DFT results

Formula  Space group  System  Theory  Remark  Result  measured
tetragonal Ge2SiN4  #141  point defect In(Ge), 1 in 8  MACE-MPA-0 (machine-learned potential)  -  substitution energy E_sub 1.7 eV  -
orthorhombic ScNbCo2Sb2  #31  point defect Sc(Nb)^×, 24-atom cell  DFT-r2SCAN  -  average outward breathing displacement of the defect's nearest neighbours 0.110 Å; maximum change in position of a host atom 0.145 Å  -
trigonal Ba5Ta4O15  #164  point defect Sn(Ta) (3-fold site), 1 in 4  DFT (LDA)  doubtful: it includes the strain energy of another functional's geometry  substitution energy E_sub 7.7 eV  -
rhombohedral Ca2RuCuO6  #146  -  DFT-r2SCAN  doubtful  maximum site-projected spin moment 1.688 Bohr magnetons  -
cubic V7Ru  #229  point defect Ru(V)^× (next to 8 V), 32-atom cell, Ru-rich  DFT-PBEsol  -  formation energy -1.4 eV  -
Co4Ni3  P63/m  (0001) surface, 7.9 Å film  DFT-HSE06  -  mean density of states in a window of roughly ±0.2 eV centred on EF 0.278 states/eV per atom; near-EF spin polarization -2.95 %; maximum site-projected spin moment 2.123 Bohr magnetons  -
CoIrPt2Si2  P-4m2  -  DFT-PBEsol  -  volume per atom 14 A^3/atom  -
durangite (NaAlAsO4F)  -  point defect V(F)^×, 32-atom cell, from the pure elements  DFT-r2SCAN  -  formation energy 7.0 eV  -
trigonal LiRuF6  #149  -  DFT-HSE06  -  computed largest gap near EF 3.428 eV; computed highest occupied to lowest unoccupied eigenvalue gap 3.428 eV; maximum site-projected spin moment 2.279 Bohr magnetons  -
FeSi-type RuSi  P213  -  DFT-PBEsol  -  computed largest gap near EF 0.221 eV; computed highest occupied to lowest unoccupied eigenvalue gap 0.221 eV  band gap = 0.26 eV (electrical transport)
orthorhombic Nb2CN  #36  (110) face, 12.4 Å film  DFT-HSE06  -  E_vac − EF 2.8 eV  -
monoclinic MgB2F8  #12  two-dimensional crystal, 1 layer  r²SCAN+D3(BJ)  -  ionisation energy 11.2 eV  -
tetragonal WMo2O6  #136  (001) face, 12.1 Å film  DFT-PBEsol  -  surface energy per unit area 1.5 J/m2  -
tetragonal ScVAu4  #123  -  PET-OMat-S (machine-learned potential)  -  lowest ω_opt(Γ) (< 0 if imaginary) 61.82 cm^-1  -
rhombohedral barium fluosilicate (BaSiF6)  #166  (11-20) face, 14.4 Å film  r²SCAN+SOC  -  EA 1.0 eV  -
monoclinic ordered GaAs0.125Sb0.875  #3  -  DFT-r2SCAN  -  unit-cell edge length a 8.604 Å; lattice constant b 6.065 Å; lattice constant c 9.607 Å  -
tetragonal Zr2CrZn  #123  (110) face, 6.9 Å film  BEEF-vdW  -  mean density of states in a window of roughly ±0.2 eV centred on EF 1.153 states/eV per atom; near-EF spin polarization -24.26 %; maximum site-projected spin moment 2.732 Bohr magnetons  -
trigonal Ga3AlPAs3  #156  point defect Ga(P)^×, 32-atom cell  DFT-HSE06  -  computed largest gap near EF 0.770 eV; computed highest occupied to lowest unoccupied eigenvalue gap 0.000 eV  -
bct elemental tin  #139  (001) face, 11.8 Å film  WC  -  E_vac − EF 4.1 eV  Sn (I41/amd): work function = 4.5 eV
monoclinic Ba2Cu3AgO4  #12  -  HSE03  -  computed E_gap 2.7 eV  -
orthorhombic ordered Zr0.75Ti0.25O2  #65  (010) face, 10.2 Å film  DFT-HSE06  -  EA 4.4 eV  -
orthorhombic Sr2AgGa  #38  (010) face, 6.8 Å film  DFT-HSE06  -  computed E_gap 0.0 eV  -
monoclinic Au5In2  #15  (100) face, 13.1 Å film  DFT-PBEsol  -  average nearest-neighbor distance 2.778 Å; separation of the film's two opposite outermost atomic planes 11.47 Å; shortest interatomic distance 2.738 Å  -
tetragonal NbIr4Al5  #123  -  DFT-PBEsol  -  mean density of states in a window of roughly ±0.2 eV centred on EF 0.257 states/eV per atom; Hill-averaged shear modulus GH 117.5 GPa; VRH Young's modulus 298.9 GPa; elastic stiffness constant C11 383.9 GPa; elastic stiffness constant C12 135.8 GPa; elastic stiffness constant C13 156.9 GPa  -